When half-Heusler HfPdSn (space group F$\bar{4}$3m) is calculated with BEEF-vdW, the computed E$_{g}$ is 0.36 eV.
We ran SCAN0 on In₂TeSSe (space group Cc) and found that its computed E$_{g}$ is 3.11 eV.
When Al$_{4}$N$_{3}$P (space group Cm) (shear strain of +0.75% between the [010] and [100] directions) is calculated with DD-RSH-CAM, the computed E$_{g}$ is 1.49 eV.
When VSeBr (space group P2$_{1}$/m) (under 2 GPa) is calculated with PBEsol+DMFT, the computed E$_{g}$ is 0.00 eV.
We ran HSE on ordered In$_{1.5}$Al$_{0.5}$P (space group Ibam) (same cell size and shape as Na$_{3}$AlP$_{2}$) and found that its computed E$_{g}$ is 0.00 eV.
We ran B3LYP on Cu2InGaTe2Se2 (space group Fmm2) and found that its computed E$_{g}$ is 0.83 eV.
Experimentally, ZnAu (CsCl type, Pm-3m) has a band gap of 0 eV (a metal, no gap). When ZnAu (space group R$\bar{3}$m) (2:2 superlattice) is calculated with r2SCAN-L, the computed E$_{g}$ is 0.00 eV.
When LT-zirconium(IV) molybdate ([010] axis strained uniaxially by +1%) is calculated with MGGAC, the computed E$_{g}$ is 3.81 eV.
We ran RS-DDH on BiSO3F (space group P21/m) and found that its computed E$_{g}$ is 5.58 eV.
In the lab, unstrained SrCl2 (Fm-3m) shows a band gap of 7.5 eV (Cl K and L2). When cubic strontium dichloride (-3% isotropic strain within the (001) plane) is calculated with GGA-PBEsol, the computed E$_{g}$ is 5.13 eV.
When Lu$_{2}$C$_{3}$N$_{6}$ (space group C2/m) is calculated with SCAN, the computed E$_{g}$ is 2.75 eV.
When SrCa2Ni3Si6 (space group C2/m) is calculated with r²SCAN, the computed E$_{g}$ is 0.00 eV.
When ferric antimonate (FeSbO$_{4}$) (space group Cmmm) is calculated with HISS, the computed E$_{g}$ is 3.53 eV.
When Mo$_{2}$Zn$_{2}$C (space group P6$_{3}$/mmc) is calculated with r2SCAN+rVV10+SOC, the computed E$_{g}$ is 0.00 eV.
Measurements on unstrained CuYTe2 (low-temperature trigonal, P-3m1) find a band gap of 0.6 eV (ceramic). When CuYTe$_{2}$ (space group I$\bar{4}$2d) (same cell size and shape as CuInTe$_{2}$) is calculated with HSE, the computed E$_{g}$ is 1.89 eV.
When ordered AuBS$_{0.5}$TeSe$_{0.5}$ (space group C2) is calculated with HSE, the computed E$_{g}$ is 1.34 eV.